crystal; space group; case; theory; remark; result; measured
Ca2CdSi; Fm-3m; -; PET-OMAD-S (machine-learned potential); without LO-TO splitting; highest zone-center phonon frequency 194 cm-1; -
TaCuGe (tantalum copper germanide); #129; -; r²SCAN; -; "density of states within about 0.2 eV of the Fermi level 0.189 states/eV per atom; Drude plasma energy (mean over directions) 2.707 eV; Drude plasma energy (in the basal plane) 2.662 eV; Drude plasma energy (along c) 2.794 eV; resistivity times mean free path, ρλ (mean over directions) 33.48 10⁻¹⁶ Ω m²; resistivity times mean free path, ρλ (in the basal plane) 33.38 10⁻¹⁶ Ω m²"; -
SnMgSe2 (tin magnesium selenide); #186; -; LDA; doubtful: the differences between the cells may be largely numerical noise or rounding; lowest optical phonon at the zone centre (negative if imaginary) 16.78 cm⁻¹; -
Y-Ta-Al compound YTaAl; #129; -; HSE12s+SOC; -; computed band gap 0.00 eV; -
TiNbMoP3; R3; -; HSE; -; computed band gap 0.00 eV; -
ZrSnS4 (zirconium tin sulfide); #82; -; r²SCAN; -; lowest optical phonon at the zone centre (negative if imaginary) 68.47 cm⁻¹; -
Lu2S; P63mc; -; rMS-RPBEl; -; computed band gap 0.00 eV; -
TlLaTe2 (thallium lanthanum telluride); #160; -; WC; doubtful: it includes the strain energy of another functional's geometry; formation energy -1.05 eV/atom; -
SnO2; Pbca; -; rigid-ion Morse (force field); doubtful: this method may have relaxed the cell to another structure than the given one; volume 11.4 Å³/atom; SnO2 (P42/mnm): volume = 11.91 Å³/atom (diffraction)
RbLi2BiBr3Cl3; P1; -0.5% biaxial strain in the (100) plane; GGA-PBEsol; without LO-TO splitting; highest zone-center phonon frequency 284 cm-1; -
BaYAgTe3 (barium yttrium silver telluride); #63; -; GGA-PBEsol; -; formation energy -1.27 eV/atom; -
Ti-Ir-Al compound Ti2IrAl5; #21; -; GGA-PBEsol; -; formation energy -0.49 eV/atom; -